Calculated properties

Q: What does DFT-PBEsol give for tetragonal SrNiSi (strontium nickel silicide) (space group P4/nmm) (-1% biaxial strain parallel to (001))?
A: The average volume per atom is 22.3 Å³ per atom.

Q: What does PET-OMat-S (machine-learned potential) give for trigonal GeSi2 (space group P-3m1) (+3% biaxial strain parallel to (0001))?
A: The average volume per atom is 22.5 Å³ per atom.

Q: What does r2SCAN+SOC give for A15 W (uniaxially strained by +0.5% along [110])?
A: The average volume per atom is 16.2 Å³ per atom.
Measurements on unstrained W (Pm-3n) find a volume of 16.42 Å³/atom (diffraction).

Q: What does DFT-PBEsol give for rhombohedral Al4HgSSb4 (space group R3m) (remark: doubtful: the gap is so narrow that the bands may be inverted)?
A: The hole effective mass (harmonic mean over directions) is 0.150 mₑ.

Q: What does GFN1-xTB (tight binding) give for 2H-S2W (space group P6_3/mmc) (uniaxially strained by +1.5% along [11-20])?
A: The calculated band gap Eg is 1.72 eV.
In experiments on unstrained S2W (2H, P63/mmc), the band gap is 1.4 eV (bulk, indirect).

Q: What does DFT-PBEsol give for monoclinic MgPbSn4S6 (magnesium lead tin sulfide) (space group P2/m)?
A: The θD from elastic constants is 271.6 K.

Q: What does DFT-r2SCAN give for hexagonal BSeTiZr (space group P-6m2) (lattice parameters set to ZrTiCSe values)?
A: The average nearest-neighbor distance is 2.380 Å and the mean distance d_avg of the 6 nearest atoms from the B site is 2.303 Å.

Q: What does DFT-HSE06 give for tetragonal Zr-Ti-Ag compound Zr2TiAg (space group P4_2/mmc) (remark: doubtful: it includes the strain energy of another functional's geometry)?
A: The E_f is 0.09 eV per atom.

Q: What does r2SCAN+D3(BJ) give for cinnabar-type HgSe (space group P3221) (-1.5% biaxial strain in the (11-20) plane)?
A: The average volume per atom is 25.9 Å³ per atom.
In experiments on unstrained HgSe (F-43m), the volume is 27.98 Å³/atom (diffraction).

Task: estimate the SevenNet-l3i5 (machine-learned potential) result for monoclinic NaAgAlF6 (sodium silver aluminum fluoride) (space group C2) (remark: doubtful).
Answer: average volume per atom 13.9 Å³ per atom

Task: estimate the DFT-r2SCAN result for rhombohedral Ir-Rh compound IrRh (space group R-3m).
Answer: density of electronic states g(E) within roughly 0.2 eV on either side of the Fermi level 1.115 states/eV per atom, average vF 6.257 10⁵ m/s, VRH shear modulus G 201.5 GPa, aggregate Young's modulus Y (VRH) 502.7 GPa, C11 632.3 GPa and C12 205.7 GPa

Q: What does PET-OMAD-S (machine-learned potential) give for rhombohedral Ge2Sn3 (space group R3m) (+4.5% biaxial strain parallel to (0001))?
A: The total energy per atom referenced to zero strain is 32.28 meV/atom and the ⟨σ∥⟩ (tension positive) is 3.606 GPa.

Q: What does PET-OMAD-S (machine-learned potential) give for rhombohedral AlN (aluminum nitride) (space group R3m)?
A: The κl,avg (300 K) is 216.2 W m⁻¹ K⁻¹, the κph(300 K) perpendicular to the c axis is 238.0 W m⁻¹ K⁻¹, the lattice contribution to the c-axis thermal conductivity at 300 K is 172.5 W m⁻¹ K⁻¹ and the isotropic average of the lattice thermal conductivity tensor at 300 K in the absence of isotopic disorder is 216.4 W m⁻¹ K⁻¹.
In the lab, AlN (P63mc) shows a thermal conductivity of 180 W/(m K) (ceramic, sintered) and a thermal conductivity of 2.5 W/(cm K) (single crystal, 300 K, grown by sublimation). In the lab, AlN (wurtzite, P63mc) shows a thermal conductivity of 2.85 W/(cm K) (300 K, highest measured value).

Q: What does PET-MAD-S 1.6 (machine-learned potential) give for monoclinic Ba-Sr-Pb compound Ba3Sr5Pb16 (space group Pm)?
A: The average volume per atom is 35.4 Å³ per atom.

Q: What does DFT-PBEsol give for BaCuBi (space group P-6m2)?
A: The average volume per atom is 29.7 Å³ per atom.
In the lab, BaCuBi (P63/mmc) shows a volume of 30.43 Å³/atom (diffraction).

Q: What does CHGNet 0.3.0 (machine-learned potential) give for Pb2TiNbO6 (space group P4/mmm) (+1% biaxial strain in the (001) plane)?
A: The average volume per atom is 13.5 Å³ per atom.

Q: What does DFT-r2SCAN give for rhombohedral Zn2AlBiO6 (zinc aluminum bismuth oxide) (space group R3)?
A: The calculated band gap Eg is 1.42 eV.

Task: estimate the PET-OMat-S (machine-learned potential) result for tetragonal Cu-Al compound Cu8Al (space group I4/mmm) (remark: without LO-TO splitting).
Answer: top zone-centre optical mode 284 cm^-1

Q: What does DFT-r2SCAN give for CaIr2SiP (space group I4mm)?
A: The crystallographic density Dx is 9.943 g/cm^3, the average nearest-neighbor distance is 2.525 Å, the unit-cell edge length a is 4.038 Å, the c-axis length is 9.908 Å and the mean distance d_avg of the 4 nearest atoms from the Ir site is 2.386 Å.

Task: estimate the SG4 result for tetragonal W-Rh-Cu compound WRhCu2 (space group P4/mmm).
Answer: softest optical mode frequency at q = 0 (negative if unstable) 121.7 cm^-1

Task: estimate the DFT-HSE06 result for orthorhombic Ta2NbB4 (tantalum niobium boride) (space group Immm).
Answer: average volume per atom 10.3 Å³ per atom

Task: estimate the WC result for tetragonal Ti-Ta-Co compound Ti4TaCo3 (space group P4/mmm).
Answer: average volume per atom 13.7 Å³ per atom

Q: What does SevenNet-0 (machine-learned potential) give for monoclinic GeRb2SeTe (space group P2_1/m) (remark: doubtful: it relaxed to a cell whose proportions differ from the given one's by over 8%)?
A: The E_f is -0.82 eV per atom.

Task: estimate the MACE-MPA-0 (machine-learned potential) result for cubic Sc-Cd-Au compound ScCdAu4 (space group F-43m).
Answer: average volume per atom 19.7 Å³ per atom

Task: estimate the PET-OMat-S (machine-learned potential) result for trigonal Ni-Cd compound Ni2Cd3 (space group P-3m1).
Answer: C44 26.83 GPa, isotropic Poisson ratio (VRH) 0.373, longitudinal sound velocity vl (polycrystalline) 3.723 km s⁻¹, polycrystalline transverse sound velocity 1.677 km s⁻¹ and θD from elastic constants 215.0 K

Task: estimate the DFT-r2SCAN result for orthorhombic Cu-In compound Cu2In (space group Cmcm) (+0.5% biaxial strain parallel to (001)).
Answer: calculated band gap Eg 0.00 eV

Q: What does DFT-PBEsol give for orthorhombic Ta-Pt compound TaPt (space group Cmcm) (-3% biaxial strain parallel to (010))?
A: The density of electronic states g(E) within roughly 0.2 eV on either side of the Fermi level is 0.898 states/eV per atom, the average vF is 4.353 10⁵ m/s and the ⟨σ∥⟩ (tension positive) is -12.41 GPa.

Task: estimate the MACE-MPA-0 (machine-learned potential) result for monoclinic Ag-Pd-Ni compound Ag3PdNi (space group P2/m) (under 16 GPa).
Answer: softest optical mode frequency at q = 0 (negative if unstable) 53.35 cm^-1

Q: What does DFT-PBEsol give for rhombohedral ScCd2BiO6 (scandium cadmium bismuth oxide) (space group R3) (lattice parameters set to ScZn2BiO6 values)?
A: The calculated minimum direct energy gap is 1.652 eV.

Task: estimate the DFT (LDA) result for trigonal AgSnGaF6 (silver tin gallium fluoride) (space group P312) (-3% biaxial strain parallel to (11-20)).
Answer: total energy per atom referenced to zero strain 0.416 meV/atom and ⟨σ∥⟩ (tension positive) -0.113 GPa

Task: estimate the BLYP result for tetragonal SSeZn2 (space group I-42d) (+1% biaxial strain parallel to (110)).
Answer: average volume per atom 23.0 Å³ per atom

Task: estimate the SevenNet-0+D3(BJ) (machine-learned potential) result for CdZn3SnO6 (space group R3m).
Answer: VRH shear modulus G 31.31 GPa, aggregate Young's modulus Y (VRH) 87.26 GPa, C11 185.2 GPa, C12 127.6 GPa, C13 103.7 GPa and C33 187.3 GPa